Computed values

At the revPBE+D3(BJ) level, magnesium metagermanate (P4mm) (1.5 GPa) shows a V/N of 11.2 Å³/atom. Measurements on MgGeO3 (C2/c) at ambient pressure find a volume of 10.88 Å³/atom (293 K, diffraction).
According to GGA-PBEsol, BiCuSr2O6 (Fm-3m) has a ΔEf of -1.66 eV per atom.